Computed values

MgSn3O4 (I4mm), sheet, 1 layer
functional: PBEsol+D3
remark: doubtful
m_e*: 1.29 m₀

β-Sn3N4, (0001) face, 8.6 Å film
functional: PBE
ionization potential (IP): 5.56 eV
experimental value: Sn3N4 (Fd-3m): ionisation energy 5.9 eV (film)

SnSi11 (Cm), neutral Sn-on-Si antisite (site 7 of 11), 36-atom cell, Si-rich
functional: PBEsol
remark: doubtful: it includes the strain energy of another functional's geometry
defect formation enthalpy ΔH_f: -1.17 eV

full-Heusler Ni2MnSn, (110) face, 8.4 Å film
functional: r2SCAN+rVV10
remark: doubtful: it includes the strain energy of another functional's geometry
surface energy γ: 1.57 J m-2

Y2Sc3AlN6 (C2/m), (010) surface, 14.6 Å film
functional: rVV10
ionization potential (IP): 3.21 eV

rhombohedral BaTiO3, neutral V_{Ba}, 35-atom cell, from the pure elements
functional: MACE-MPA-0 (machine-learned potential)
defect formation enthalpy ΔH_f: 8.18 eV

AlSb (Cmc2_1, no. 36), neutral V_{Sb}, under +1.2% of biaxial strain in the (11-20) plane, 32-atom cell, Al-rich
functional: PBEsol
remark: doubtful: it includes the strain energy of another functional's geometry
defect formation enthalpy ΔH_f: 3.35 eV

Zn4Te2SeS (P-42m, no. 111)
functional: PBEsol+D3(BJ)
isotropic aggregate V_P: 4.057 km/s
transverse sound velocity v_t of the polycrystalline aggregate: 2.063 km/s
Debye temperature from elastic constants: 238.0 K

In4CN3 (Pm-3m, no. 221), neutral N_{C}, 32-atom cell, from the pure elements
functional: PBEsol
defect formation enthalpy ΔH_f: -2.71 eV

delta-WN, (11-20) face, 10.0 Å film
functional: PET-MAD-S 1.6 (machine-learned potential)
surface energy γ: 1.90 J m-2

B2 ScAg (Pm-3m, no. 221), (110) face, 4.8 Å film
functional: PBEsol
average nearest-neighbor distance: 2.763 Å
slab thickness between the outermost nuclei: 2.377 Å
smallest interatomic separation: 2.763 Å

TiWCr2C2 (P4mm, no. 99)
functional: MACE-MPA-0 (machine-learned potential)
elastic stiffness coefficient c44: 121.9 GPa
ν_VRH: 0.282
isotropic aggregate V_P: 7.175 km/s
transverse sound velocity v_t of the polycrystalline aggregate: 3.953 km/s
Debye temperature from elastic constants: 592.7 K